DFT results

r2SCAN predicts that V3GeN (Cmcm) (under 10 GPa) has a volume of 11.2 Å³/atom.
WC gives Sc2O2Se (I4/mmm) (under 6 GPa) a volume of 13.7 Å³/atom.
PET-OMat-S (machine-learned potential) predicts that SnWO5 (Pmc2_1) (+2% equibiaxial strain in (100)) has a volume of 18.4 Å³/atom.
CHGNet 0.3.0 (machine-learned potential) gives TaNbO5 (P2/m) (-1.5% equibiaxial strain in (100)) a volume of 17.8 Å³/atom.
As measured, unstrained ZrN (Fm-3m) has a volume of 11.99 Å³/atom (diffraction). rSCAN predicts that rock-salt ZrN (Fm-3m) (-0.8% [001] uniaxial strain) has a volume of 11.9 Å³/atom.
r²SCAN+D3(BJ) gives Cd4Zn2S5Te (P3m1) (under 1 GPa) a volume of 24.1 Å³/atom.
PET-MAD-S 1.6+D3(BJ) (machine-learned potential) gives Ge3Si3N8 (Pm) (-2% equibiaxial strain in (001)) a volume of 11.0 Å³/atom.
r2SCAN gives IrPtSi2 (Pmn21) a volume of 14.6 Å³/atom.
LDA gives ScTaO4 (P-4m2) (at 1.5 GPa) a volume of 10.1 Å³/atom.
As measured, FeNbO4 (P2/c) has a volume of 10.82 Å³/atom (diffraction). PBEsol gives FeNbO4 (Cmcm) a volume of 12.8 Å³/atom.
PBE gives TeMoO6 (P4/mmm) a volume of 14.7 Å³/atom.
Experimentally, Pt3Pb (Pm-3m) has a volume of 16.71 Å³/atom (diffraction). CHGNet 0.3.0 (machine-learned potential) gives L12 Pt3Pb a volume of 17.6 Å³/atom.
PBEsol gives Mg2Zn3O5 (R3m) a volume of 11.8 Å³/atom.
CHGNet 0.3.0 (machine-learned potential) predicts that LaIn3 (Pm-3m) has a volume of 27.5 Å³/atom.
PBE gives CuAu-ordered AlInAs2 (-0.8% [110] uniaxial strain) a volume of 26.4 Å³/atom.
CHGNet 0.3.0 (machine-learned potential) gives NiAl3 (R-3m) (-0.75% equibiaxial strain in (0001)) a volume of 14.3 Å³/atom.